DFT results

B3Al5As3Bi5 (R3m), at the lattice parameters of B3Al5As3Sb5 by HSE06 hybrid DFT → theoretical electronic band gap 0.0 eV
Mg2Pd2Ga (Immm) by HSE06 hybrid DFT → theoretical electronic band gap 0.0 eV
AuIn2 (Fm-3m), +1.5% uniaxial deformation along [111], cell otherwise fixed by r2SCAN+SOC → theoretical electronic band gap 0.0 eV [experiment: unstrained AuIn2 (Fm-3m): band gap 0 eV (a metal, no gap)]
delta-MoN (P63mc) by HSE06 hybrid DFT → theoretical electronic band gap 0.0 eV [experiment: band gap 0 eV (a metal, no gap)]
NiAuIn (Imma), +1.6% uniaxial deformation along [010], cell otherwise fixed by DFT (PBEsol) → theoretical electronic band gap 0.0 eV
AgPd2Zn (Fm-3m) by HSEsol → theoretical electronic band gap 0.0 eV
Ba2La2ZnW2O12 (R-3) by WC → theoretical electronic band gap 3.3 eV [experiment: band gap 3.75 eV (powder, diffuse reflectance)]
beryllium telluride (F-43m), +4.5% shear deformation between [110] and [001] by mTASK → theoretical electronic band gap 3.0 eV [experiment: unstrained BeTe (zinc blende, F-43m): band gap 2.8 eV (300 K, indirect, optical reflection)]
Ta2MnPd9 (I4/mmm), +1.2% uniaxial strain along [100] by HSE06 hybrid DFT (remark: not the ground state) → theoretical electronic band gap 0.0 eV
Sc2CoPb (P4/mmm) by HISS → theoretical electronic band gap 0.0 eV
VPd4Si5 (P3m1) by r2SCAN meta-GGA → theoretical electronic band gap 0.0 eV
YPtAu4 (F-43m) by HSE06 hybrid DFT → theoretical electronic band gap 0.0 eV
C18H8N4Te2 (C2/m), 1 GPa by HISS → theoretical electronic band gap 0.0 eV
HfTi4N5 (I4/mmm) by HSE06 hybrid DFT → theoretical electronic band gap 0.0 eV
FeTi2Si2 (C2/m) by DFT (PBEsol) → theoretical electronic band gap 0.0 eV
HfPt2S2Se4 (P3m1), at 1.5 GPa by HSE06+D3 → theoretical electronic band gap 0.4 eV
MnNi2Al (P4/mmm) by WC → theoretical electronic band gap 0.0 eV
CuNiO2 (I4122), +2% (100) biaxial strain by HSE06 hybrid DFT → theoretical electronic band gap 0.0 eV [experiment: CuNiO2 (phase not stated): band gap 2.4 eV (sol-gel film, grain size 115 nm)]
Na2UO3 (C2/m) by DFT (PBEsol) (remark: doubtful) → theoretical electronic band gap 0.0 eV
fcc argon (Fm-3m), 4 GPa by DD-r2SCANH → theoretical electronic band gap 14.2 eV [experiment: Ar (solid, Fm-3m) at ambient pressure: band gap 13.85 eV (exciton series limit, solidified gas, electron energy loss)]
Hf5Mn4Co (P4/mmm) by HSE06 hybrid DFT (remark: doubtful: it relaxed to a cell whose proportions differ from the given one's by over 8%) → theoretical electronic band gap 0.0 eV
CdHgZn2S4 (Aem2) by HSE06 hybrid DFT → theoretical electronic band gap 2.1 eV
Ni3In (P63/mmc) by HSEsol → theoretical electronic band gap 0.0 eV [experiment: band gap 0 eV (a metal, no gap)]
Mg2PN3 (Cmc21) by HSE06 hybrid DFT → theoretical electronic band gap 5.1 eV [experiment: band gap 5.3 eV (powder, N K-edge X-ray emission and absorption spectroscopy)]
mercury(II) sulfide (R3m) by BEEF-vdW → theoretical electronic band gap 0.0 eV [experiment: HgS (α, P3121): band gap 2.03 eV (direct)]
C16H6N4O4 (P21), 3 GPa by r2SCAN+rVV10 → theoretical electronic band gap 1.2 eV
niobium diarsenide (C2/m), (001) biaxial strain, ε_∥ = +2.4%, ε_⊥ = 0 by r2SCAN meta-GGA → theoretical electronic band gap 0.0 eV [experiment: unstrained NbAs2 (C2/m): band gap 0 eV (a metal, no gap)]
PdAuSb2 (P-3m1), 2 GPa by DFT-LDA → theoretical electronic band gap 0.0 eV
ZnSnGePAs (P1) by HSE06 hybrid DFT → theoretical electronic band gap 0.4 eV
Ga4TiO8 (C2/m), 4 GPa by DFT (PBEsol) → theoretical electronic band gap 2.6 eV
Ir4NiCu5 (P3m1) by HISS → theoretical electronic band gap 0.0 eV
BaZnGa2Al (I-4m2) by PBEsol+D3 → theoretical electronic band gap 0.0 eV